DFT results

[r2SCAN meta-GGA] NaI (space group Fm-3m): orientation-averaged Poisson's ratio = 0.251, C11 = 35.2 GPa, C12 = 7.9 GPa, C13 = 7.9 GPa, C33 = 35.2 GPa, C44 = 8.3 GPa; vs expt.: Poisson's ratio = 0.272 (isotropic average of measured elastic constants), C11 = 30.2 GPa (cubic, single crystal, 298 K), C12 = 8.9 GPa (NaCl type, single crystal, 298 K), C44 = 7.26 GPa (NaCl type, single crystal)